We ran PBEsol on AlHfS in P4/nmm and found that its energy of formation is -0.96 eV/atom.
When Li2BiIO6 in Fm-3m is calculated with LDA, the energy of formation is -1.00 eV/atom.
We ran HSE06 on Ta2Nb2Pt in Cm and found that its energy of formation is -0.34 eV/atom.
We ran HSE06 on Ti2MoC2Si in P3m1 and found that its energy of formation is -0.66 eV/atom.
When BaAu2Te2 in P-3m1 is calculated with LDA, the energy of formation is -0.68 eV/atom.
When Sr2Ag2SiGe in P4mm is calculated with PBEsol, the energy of formation is -0.37 eV/atom.
When Ge₂LaNi₈Y in Immm is calculated with r²SCAN-L (remark: doubtful: it includes the strain energy of another functional's geometry), the energy of formation is -0.46 eV/atom.
When AgMo₃ in Immm is calculated with r2SCAN, the energy of formation is 0.48 eV/atom.
When IrNiRhW in I4̄m2 is calculated with PBEsol, the energy of formation is -0.24 eV/atom.
When HfS₆TiZr in P312 is calculated with r²SCAN+rVV10 (remark: doubtful: it includes the strain energy of another functional's geometry), the energy of formation is -1.76 eV/atom.
We ran vdW-DF-cx on Br₆IrMn in R3̄ and found that its energy of formation is -0.83 eV/atom.
We ran BLYP on O₈Si₃W in Immm (remark: doubtful: it includes the strain energy of another functional's geometry) and found that its energy of formation is -2.22 eV/atom.
When GaB2NAs2 in P3m1 is calculated with r2SCAN, the energy of formation is -0.27 eV/atom.
We ran PET-MAD-S 1.6 (machine-learned potential) on ordered Cd₀.₂₅Hg₀.₃₇₅Zn₀.₃₇₅S in P3m1 and found that its energy of formation is -0.64 eV/atom.
In experiments on LaAl3 (P63/mmc), the formation enthalpy is -176 kJ/mol, or -0.456 eV/atom (powder, direct calorimetry). We ran PET-OMat-S (machine-learned potential) on Ni3Sn-type LaAl3 in P63/mmc and found that its energy of formation is -0.45 eV/atom.
We ran PBEsol on BaCuGaSn₂ in I4mm and found that its energy of formation is -0.47 eV/atom.